Compound  Space group  System  observed  Theory  Remark  Result
tetragonal mercury indium gallium telluride HgInGaTe$_{4}$  #82  Ge at the In position (Ge$_{In}$), 1 of 5 replaced  -  DFT-r2SCAN  -  calculated widest gap near the Fermi level 0.673 eV; calculated gap between filled and empty levels 0.000 eV
rhombohedral gallium aluminum oxide GaAlO$_{3}$  #161  Ge at the Al position (Ge$_{Al}$), 1 of 8 replaced  GaAlO3 (alloy, R-3c): band gap 6.45 eV (film, XPS energy-loss onset)  BLYP  -  calculated widest gap near the Fermi level 3.258 eV; calculated gap between filled and empty levels 0.000 eV
Bi$_{2}$In$_{2}$As$_{3}$Br$_{3}$  -  neutral As-on-In antisite (As$_{In}$) (next to 1 As and 5 Br) in a sheet, 20-atom simulation cell  -  HSE06@PBE  -  calculated widest gap near the Fermi level 1.026 eV; calculated gap between filled and empty levels 1.026 eV
trigonal HfSSe  #156  -  -  HSE06@PBE  -  calculated widest gap near the Fermi level 0.978 eV; calculated gap between filled and empty levels 0.978 eV
demicheleite-(Cl) (BiSCl)  Pnma  Ge substituting for Bi, 1 in 8  undoped BiSCl (SbSI type, Pnma): band gap 1.89 eV  HSE06@PBE  -  calculated widest gap near the Fermi level 1.153 eV; calculated gap between filled and empty levels 1.002 eV; net spin moment of the cell 1 μB; largest spin moment on one atom 0.162 μB
monoclinic Li$_{6}$Cl$_{5}$Br  #10  neutral Cl vacancy (V$_{Cl}$) (site 2 of 3), 24-atom simulation cell  -  PBE+D3(BJ)  -  calculated widest gap near the Fermi level 2.663 eV; calculated gap between filled and empty levels 0.359 eV
monoclinic ordered GeS$_{0.25}$Se$_{0.25}$Te$_{0.5}$  #6  -  -  r²SCAN+rVV10  -  calculated widest gap near the Fermi level 0.860 eV; calculated gap between filled and empty levels 0.860 eV
trigonal thorium hafnium oxide ThHf$_{2}$O$_{6}$  #162  neutral O vacancy (V$_{O}$), 27-atom simulation cell  -  DFT-HSE06  -  calculated widest gap near the Fermi level 3.512 eV; calculated gap between filled and empty levels 2.042 eV
Li2TaNbO6  R3  neutral Nb vacancy, 40-atom cell  -  DFT-PBE  -  calculated widest gap near the Fermi level 2.200 eV; calculated gap between filled and empty levels 0.000 eV
trigonal Al$_{6}$PAs$_{5}$  #156  -  -  HSE06@PBE  -  calculated widest gap near the Fermi level 2.050 eV; calculated gap between filled and empty levels 2.050 eV
theta-aluminum oxide  -  neutral O self-interstitial (O$_{i}$), 30-atom simulation cell  undoped Al2O3 (θ, C2/m): band gap 7.4 eV  DFT (LDA)  -  calculated widest gap near the Fermi level 3.451 eV; calculated gap between filled and empty levels 3.451 eV
SiGe  P-6m2  neutral Si vacancy (next to 1 Ge and 3 Si), 32-atom cell  Si0.5Ge0.5 (alloy, amorphous): optical gap 1.45 eV (film, hydrogenated a-Si,Ge:H, about 50 at.% Ge, glow discharge, Tauc plot)  HSE03  -  calculated widest gap near the Fermi level 0.456 eV; calculated gap between filled and empty levels 0.456 eV
tetragonal Sr$_{2}$GaSbO$_{6}$  #87  -  band gap 3.83 eV (B-site ordered tetragonal double perovskite, powder, 300 K, diffuse reflectance)  PBEsol+D3(BJ)  -  calculated widest gap near the Fermi level 1.369 eV; calculated gap between filled and empty levels 1.369 eV
ordered GaSe$_{0.875}$S$_{0.125}$  -  neutral Se vacancy (V$_{Se}$) (site 1 of 3) in a sheet, 32-atom simulation cell  -  HSE06@PBE  -  calculated widest gap near the Fermi level 1.484 eV; calculated gap between filled and empty levels 1.484 eV
trigonal Mg$_{3}$Cd$_{3}$S$_{3}$Te$_{2}$Se  #157  neutral Te-on-S antisite (Te$_{S}$), 36-atom simulation cell  -  HSE06@PBE  -  calculated widest gap near the Fermi level 1.957 eV; calculated gap between filled and empty levels 1.957 eV
rhombohedral ordered Na$_{0.5}$Li$_{0.5}$NbO$_{3}$  #146  Cl at the O position (Cl$_{O}$) (site 1 of 2), 1 of 24 replaced  -  PBEsol0  -  calculated widest gap near the Fermi level 3.386 eV; calculated gap between filled and empty levels 2.349 eV; net spin moment of the cell 1 μB; largest spin moment on one atom 0.224 μB
rock-salt NaCl  Fm-3m  neutral Cl vacancy, 32-atom cell  undoped NaCl (Fm-3m): band gap 8.97 eV  DFT-PBE  -  calculated widest gap near the Fermi level 3.861 eV; calculated gap between filled and empty levels 0.192 eV
SnPS3  Pc  -  -  DFT-HSE06  -  calculated widest gap near the Fermi level 2.633 eV; calculated gap between filled and empty levels 2.633 eV
cubic vanadium cobalt silicide VCoSi  #216  Sn at the Si position (Sn$_{Si}$), 1 of 8 replaced  -  DFT-r2SCAN  -  calculated widest gap near the Fermi level 0.767 eV; calculated gap between filled and empty levels 0.767 eV
triclinic SiCO$_{4}$  #1  Ge at the C position (Ge$_{C}$) (site 1 of 2), 1 of 4 replaced  -  DFT-PBE  -  calculated widest gap near the Fermi level 5.248 eV; calculated gap between filled and empty levels 5.248 eV
monoclinic ordered Sn$_{0.5}$Ge$_{0.5}$SSe  #6  Bi at the Ge position (Bi$_{Ge}$), 1 of 4 replaced  -  SCAN  -  calculated widest gap near the Fermi level 0.505 eV; calculated gap between filled and empty levels 0.000 eV
W4Se5Te3  P3m1  -  -  r²SCAN+rVV10  -  calculated widest gap near the Fermi level 0.543 eV; calculated gap between filled and empty levels 0.543 eV
monoclinic ordered MgGe$_{0.5}$Si$_{0.5}$N$_{2}$  #7  neutral Ge-on-Mg antisite (Ge$_{Mg}$) (site 2 of 2), 32-atom simulation cell  -  DFT-PBEsol  -  calculated widest gap near the Fermi level 1.657 eV; calculated gap between filled and empty levels 1.657 eV
orthorhombic zirconium tin oxide ZrSnO$_{4}$  #65  -  -  DFT-r2SCAN  -  calculated widest gap near the Fermi level 2.933 eV; calculated gap between filled and empty levels 2.933 eV
monoclinic Zn$_{6}$S$_{5}$Te  #8  -  -  HSEsol  -  calculated widest gap near the Fermi level 1.686 eV; calculated gap between filled and empty levels 1.686 eV
Zn2GeSiN4  Pc  Al substituting for Zn (site 2 of 2), 25% Al  -  PW91  -  calculated widest gap near the Fermi level 2.488 eV; calculated gap between filled and empty levels 0.000 eV
ordered Sn$_{0.5}$Ge$_{0.5}$S  -  Al at the Sn position (Al$_{Sn}$) in a sheet, 25% Al doping  -  PW91  -  calculated widest gap near the Fermi level 0.479 eV
monoclinic ordered Mg$_{0.2}$Cd$_{0.8}$S$_{0.2}$Te$_{0.8}$  #8  As at the Te position (As$_{Te}$) (site 2 of 4), 1 of 20 replaced  -  DFT-PBEsol  -  calculated widest gap near the Fermi level 0.671 eV; calculated gap between filled and empty levels 0.000 eV
CuAu-ordered Ga$_{0.5}$Al$_{0.5}$N  #115  neutral N vacancy (V$_{N}$), 32-atom simulation cell  -  AM05  doubtful: the moment doesn't fit the electron count, so bands are partly filled on this k-mesh  calculated widest gap near the Fermi level 2.473 eV; calculated gap between filled and empty levels 0.000 eV
cubic ordered Li$_{2}$Se$_{0.25}$S$_{0.75}$  #221  neutral S vacancy (V$_{S}$), 48-atom simulation cell  -  r²SCAN+D3(BJ)  -  calculated widest gap near the Fermi level 2.079 eV; calculated gap between filled and empty levels 1.428 eV
rhombohedral ordered Ga$_{0.5}$Al$_{1.5}$O$_{3}$  #146  Si at the Ga position (Si$_{Ga}$), 1 of 4 replaced  Ga0.5Al1.5O3 (alloy, R-3c): band gap 7.88 eV (film, XPS energy-loss onset)  DFT (LDA)  -  calculated widest gap near the Fermi level 4.507 eV; calculated gap between filled and empty levels 0.000 eV
LaTiNO2  I212121  Y substituting for La, 1 in 6  -  DFT-HSE06  -  calculated widest gap near the Fermi level 2.530 eV; calculated gap between filled and empty levels 2.530 eV